First-principles data

Mg2Cd3Te5 in C2
functional: HSE
computed energy gap: 2.20 eV
measured: Cd0.6Mg0.4Te (alloy, F-43m): band gap 2.35 eV (film, 5 K)

MgPd2As in Cmcm, (001) surface, 10.8 Å film
functional: mBEEF
work function: 4.00 eV